DFT results

## Ga3AlN4 (space group P3m1)
GW (G0W0 from PBEsol) results
calculated minimum direct energy gap: 3.817 eV
experiment: Ga3AlN4 (alloy, P63mc): band gap = 3.95 eV (film, 106 nm, 300 K, spectroscopic ellipsometry)